First-principles data

| Compound | Symmetry | System | Functional | Remark | Result | measured |
|---|---|---|---|---|---|---|
| SnPtS<sub>2</sub>Se<sub>2</sub> | P3m1 | Te<sub>S</sub> (next to 3 Pt), 1-in-8 replacement | revTPSS | - | calculated ε(lowest unoccupied) − ε(highest occupied) 0.000 eV | - |
| L12 LaSn3 | Pm-3m | - | GGA-PBE | - | average volume per atom 28.0 A^3/atom | volume = 27.34 Å³/atom (diffraction) |
| Ag<sub>2</sub>SiTeO<sub>6</sub> | R3 | Bi<sub>Si</sub>, 1-in-4 replacement | r2SCAN meta-GGA | doubtful | total magnetization of the cell 1 μB | - |
| HfZrS4 | C2/m | - | optB88-vdW | - | average volume per atom 22.2 A^3/atom | - |